First-principles data

formula; space group; case; theory; remark; result; observed
Hf2PdPtGeSi; Pmm2; -; PET-OMat-S (machine-learned potential); -; lowest optical phonon at the zone centre (negative if imaginary) 96.06 cm⁻¹; -
ordered PtS0.5Se1.5; P21/m; -0.5% [001] uniaxial strain; PBE+D3(BJ); -; "density of states within about 0.4 eV of the Fermi level 0.220 states/eV per atom; energy relative to the unstrained cell 0.209 meV/atom; uniaxial stress, positive in tension -0.675 GPa"; -
AlGaO3; R-3; -2.4% biaxial strain parallel to (10-10); DFT (PBE); -; volume 9 Å³/atom; -
stannite-type CZTS; -; +1.6% [001] uniaxial strain; revPBE+D3(BJ); -; theoretical smallest direct gap 0.162 eV; -
SrBiO2Cl; Cmcm; -; PET-OMat-S+D3(BJ) (machine-learned potential); -; volume 20 Å³/atom; -
cubic Ba2BiTaO6; Fm-3m; -; DFT (PBE); -; volume 16 Å³/atom; -
MoHf3C4; Pm-3m; -; DFT (PBEsol); -; lowest optical phonon at the zone centre (negative if imaginary) 154.7 cm⁻¹; -
Ge2SiN4; P21/m; +0.8% biaxial strain parallel to (001); DFT-LDA; -; electron effective mass 0.35 m_e; -
CuAgCl2; P3m1; -; PBE0; -; theoretical smallest direct gap 2.754 eV; -
Fe3Ni5Zn2; P4/mmm; -; MACE-MPA-0 (machine-learned potential); -; "shear modulus (Hill average) 69.87 GPa; Young's modulus (Hill average) 183.3 GPa; elastic constant C11 258.3 GPa; elastic constant C12 63.13 GPa; elastic constant C13 151.3 GPa; elastic constant C33 235.8 GPa"; -
K2SbNbO6; P4/mmm; -1.6% biaxial strain in the (001) plane; DFT (r2SCAN); -; theoretical smallest direct gap 2.054 eV; -
Al2Se2Te; R3m; -; PBE+D3(BJ); -; density of states within about 0.2 eV of the Fermi level 0.210 states/eV per atom; -
orthorhombic perovskite barium titanate; -; +2% biaxial strain parallel to (010); DFT (PBEsol); -; volume 13 Å³/atom; unstrained BaTiO3 (Amm2): volume 12.85 Å³/atom (diffraction)
HfWV2O8; Cmmm; spins alternating (110) planes; DFT (PBE); -; magnetic moment 0.0 μB/atom; -
CrAgSeTe; R3m; -; optB88-vdW; -; magnetic moment 0.7 μB/atom; -
ordered W0.5Mo0.5; Cmmm; -; WC; -; volume 16 Å³/atom; -
Ga2BSb3; P3m1; -; rVV10; -; density of states within about 0.2 eV of the Fermi level 0.050 states/eV per atom; -
FeCoNi; Imm2; -1% uniaxial strain along [010]; EAM (force field); -; volume 11 Å³/atom; -
LaCoAgSi2; I-4m2; -; DFT (PBE); -; "density of states within about 0.2 eV of the Fermi level 0.716 states/eV per atom; spin polarisation near the Fermi level -42.59 %; largest spin moment on one atom 1.035 μB"; -
ThGeO4; I41/a; -0.75% biaxial strain in the (001) plane; HSE03; -; theoretical smallest direct gap 5.887 eV; -
rutile titanium dioxide; P42/mnm; -; DFT (PBEsol); doubtful; electron effective mass 0.85 m_e; TiO2 (anatase, I41/amd): electron mass 1 m_e (smallest effective mass, slightly oxygen-deficient)
Mn6RuPdN2; P4/mmm; +0.75% biaxial strain in the (001) plane; SevenNet-0 (machine-learned potential); -; "energy relative to the unstrained cell 0.436 meV/atom; mean in-plane stress, positive in tension 0.749 GPa"; -
TiGeO4; F-43m; -; LAK; doubtful; hole mass (harmonic mean over directions) 2.297 m_e; -
Si3N4 (silicon nitride); Fd-3m; in the Ge3N4 lattice; HSE06@PBE; -; theoretical smallest direct gap 4.020 eV; unstrained Si3N4 (c (cubic), Fd-3m): band gap 4.8 eV
AlCaLiP2; Pmmm; -2.25% biaxial strain parallel to (001); DFT (PBE); -; volume 24 Å³/atom; -
ordered Sc0.5Al0.5N; P3m1; +3.6% [11-20] uniaxial strain; vdW-DF2; -; theoretical smallest direct gap 3.195 eV; -
ordered CdSe0.8Te0.2; I-4m2; -; DFT-LDA; -; "elastic constant C13 56.74 GPa; elastic constant C33 66.65 GPa; elastic constant C44 18.93 GPa; Poisson's ratio (Hill average) 0.400; longitudinal speed of sound in a polycrystal 3.640 km/s; transverse speed of sound in a polycrystal 1.486 km/s"; -
Co2BaCO; Fmmm; -; RPBE; -; "density of states within about 0.2 eV of the Fermi level 0.469 states/eV per atom; largest spin moment on one atom 0.027 μB"; -
ordered Cd0.5Zn0.5Ga2O4; F-43m; +1% [001] uniaxial strain; DFT (PBEsol); -; "density 6.326 g/cm³; mean distance to the nearest neighbour 2.002 Å; shortest distance from Ga to its first shell of neighbours 1.982 Å; longest distance from Ga to its first shell of neighbours 2.042 Å; mean transverse strain -0.406 %"; -
CuAu-ordered GaAs0.5P0.5; -; -; PET-OMat-S+D3(BJ) (machine-learned potential); -; volume 22 Å³/atom; -
ordered ZrGa1.5Al1.5; I-4m2; -0.8% biaxial strain parallel to (001); DFT (PBEsol); -; "lattice constant a 3.937 Å; lattice constant c 17.15 Å; density 5.904 g/cm³; mean distance to the nearest neighbour 2.787 Å; shortest distance from Al to its first shell of neighbours 2.784 Å; longest distance from Al to its first shell of neighbours 3.005 Å"; -
wurtzite beryllium oxide; -; sheared by +2.25% between the [0001] and [11-20] axes; TPSS; -; "energy relative to the unstrained cell 1.516 meV/atom; shear stress 3.076 GPa"; -